First-principles data

formula, symmetry, case, measured, theory, remark, atomic volume [Å³/atom]
B2 Ir2 Y1, Fddd, -, volume 14.40 Å³/atom (diffraction), r2SCAN+SOC, -, 14.5
Cd1 La3 O1, Pm-3m, -, -, HSE06, -, 26.4
C2 N2 Ni1 S2, C2/m, -, "volume 15.96 Å³/atom (2 K, diffraction)", optB88-vdW, -, 15.6
Mg3 S1 Te2, Imm2, -, -, LDA, -, 28.5
C5 Nb1 Si3 Ti1, P3m1, -, -, LDA, -, 11.4
Cd2 Hg1 S1 Te2, C2, -, -, LDA, -, 26.5
Ba3ZnN2O, P4/mmm, -, -, vdW-DF2, -, 24.0
AsO2 (arsenic dioxide), C2/c, -, AsO2 (Pnma): volume 13.63 Å³/atom (diffraction), r²SCAN, -, 10.4
WMo4, R-3m, -, -, PET-OMat-S (machine-learned potential), -, 15.9
S2 Se1 Te2 Zn5, Cm, -, -, r²SCAN, -, 23.5
Sc2TiTe4, Cmmm, -, -, HSE12, -, 27.9
η-AuSn4, Ccce, biaxially strained by -1.6% in the (010) plane, unstrained AuSn4 (Aea2): volume 24.84 Å³/atom (diffraction), SevenNet-l3i5 (machine-learned potential), -, 26.1
SiH3Br (silyl bromide), Cmc21, under 4 GPa, -, PBEsol+D3, -, 12.5
hexagonal Sb2Te, -, uniaxially strained by +0.8% along [1-100], -, HSE06+D3(BJ), -, 29.7
Be3 Hg1 S3 Se1, R3m, uniaxially strained by +1% along [11-20], -, vdW-DF2, -, 19.0
C2 Cu1 La1, Amm2, -, -, r²SCAN, -, 14.5
Ba2V3O9, P21, +2.25% uniaxial strain along [001], unstrained Ba2V3O9 (P21): volume 14.70 Å³/atom (diffraction), HSEsol, -, 14.7
La6 Mo1 S12, R-3, -, -, PBEsol, -, 25.4
Cs2 H6 Si1, Fm-3m, -, -, r²SCAN, -, 17.2
Ba2 Cu2 La2 S4 Se1 Te1, Amm2, -, -, HSE06, -, 28.3
β-tin, -, uniaxially strained by +0.5% along [001], unstrained Sn (I41/amd): volume 27.05 Å³/atom (diffraction), r2SCAN-L, -, 28.2
In1 La2 N4 Sc1, P4/mmm, -, -, r²SCAN, -, 15.7
Ag1 C2 Cs1, P42/mmc, -, -, PBEsol+D3(BJ), doubtful: it relaxed to a cell whose proportions differ from the given one's by over 8%, 27.2
Ga4AlP2As3, R3m, -, -, SevenNet-l3i5 (machine-learned potential), -, 22.4